GeSiO4 (Cmmm), (010) surface, 12.3 Å film by r²SCAN -> IP 8.15 eV
Sc3InN4 (P4/mmm), neutral Sc vacancy (site 2 of 2), 32-atom cell by PBE -> net spin magnetization integrated over the cell 0.937 μ_B, maximum spin magnetic moment on a single atom 0.143 μ_B
ScGe (Cmcm) by PBE -> mean atomic volume 19.3 Å3/atom
WMo₂ (Fmmm), (001) surface plane, 20.0 Å slab by PBE -> workfunction 4.52 eV
WZ indium phosphide, (10-10) surface plane, 3.6 Å slab by r²SCAN -> electron affinity 3.34 eV [observed: InP (zincblende, F-43m): electron affinity = 4.38 eV]
HfSn₂S₆ (C2/m) by PBE+D3(BJ) -> unit-cell parameter a 13.17 Å, cell length b 3.638 Å, unit-cell edge length c 8.687 Å
Mg₂Zr₃O₈ (P6₃mc), neutral Oᵢ, 26-site supercell by r²SCAN -> greatest distance moved by any host atom 0.427 Å
ottemannite tin sesquisulfide by HSE06@PBE -> calculated direct band gap 1.116 eV
rubidium iron molybdate (P-3m1), (10-10) surface plane, 4.9 Å slab by LDA -> workfunction 4.99 eV
Fe₃MnPtNi (P4mm), (110) surface plane, 7.2 Å slab by PBEsol (remark: doubtful) -> workfunction 4.80 eV
TiTaCN (R3m), Bi substituting for Ti, 1 in 13 by PBEsol -> substitution energy 8.61 eV
B₄AlSb₅ (Imm2) by PBE -> formation energy from the elements 0.36 eV per atom
Cu2Cd Laves phase (P63/mmc) by PBE -> unit-cell parameter a 5.078 Å, unit-cell edge length c 8.040 Å, mass density 8.860 g/cm^3, average distance from each atom to its closest neighbor 2.629 Å, average distance between Cu and its 6 nearest neighbours 2.519 Å [observed: a = 4.96, c = 7.99 Å (MgZn2 type (C14))]
WMoSe₄ (Pmma) by PBE+D3(BJ) -> mean atomic volume 19.8 Å3/atom
CsPbIClBr (Pmmm) by PBEsol -> excess enthalpy over a mechanical mixture of P4/mmm CsPbCl₂Br and P4/mmm CsPbI₂Br 5.765 meV/atom
Ru₂GaP (P2₁) by r²SCAN -> mean atomic volume 13.7 Å3/atom
osmium dioxide (P4₂/mnm), (001) surface plane, 6.4 Å slab by PW91 -> workfunction 3.95 eV
In3GaP4 (Cm), (010) surface, 10.2 Å film by HSE06 -> calculated E_gap 1.73 eV [observed: In0.75Ga0.25P (P63mc): band gap = 1.6 eV (nanostructure, 10 K, photoluminescence assigned to band-to-band emission)]
gallium antimonide, thin (110)-oriented layer, approximately 9 Å thick, with N on the outermost Sb sites by PBE -> average distance from each atom to its closest neighbor 2.215 Å, distance between the outermost atomic planes 5.037 Å, minimum distance d_min from a substitution site to any atom in the rest of the slab 1.915 Å
chromium sulfide bromide (Pmmn), two-dimensional crystal, 1-layer slab by HSE06 -> IP 7.06 eV
PdNi4 (R-3m), (10-11) surface, 8.8 Å film by MACE-MPA-0 (machine-learned potential) -> E_surf 2.23 J/m^2
TiNiGa (P-62m), (10-10) surface, 11.6 Å film by r²SCAN (remark: doubtful: it includes the strain energy of another functional's geometry) -> E_surf 2.37 J/m^2
HfTaSe4, Cl substituting for Se (next to 1 Hf and 2 Ta) in a sheet, 4.17% Cl by PBE -> D(E) averaged from about 0.4 eV below to about 0.4 eV above EF 0.302 states/eV per atom
B1 lead telluride by PBE -> unit-cell parameter a 6.567 Å, mass density 7.854 g/cm^3, average distance from each atom to its closest neighbor 3.283 Å, average distance between Te and its 6 nearest neighbours 3.283 Å [observed: a = 6.45 Å (cubic NaCl type, 300 K), density = 8.27 g/cm³ (halite type, X-ray density)]